| crystal | space group | system | theory | isotropic average of the electron mobility at T = 300 K [cm²/Vs] | longitudinal electron mobility (parallel to stress, 300 K) [cm²/Vs] | average μe perpendicular to the stress direction at T = 300 K [cm²/Vs] | orientation-averaged mobility of holes at 300 K [cm²/Vs] | hole mobility along the stress direction at 300 K [cm²/Vs] | μp (⊥ stress, avg., 300 K) [cm²/Vs] | measured |
|---|---|---|---|---|---|---|---|---|---|---|
| ZrS3 | P21/m | +1.5% uniaxial strain along [100] | PBEsol on HSE06 bands with spin–orbit coupling | 48.50 | 44.65 | 50.43 | 25.93 | 29.82 | 23.98 | ZrS3 (P21/m): electron mobility 10.3 cm²/(V s) (2.3e+16 carriers per cm³, 289 K, Hall mobility, Hall effect) |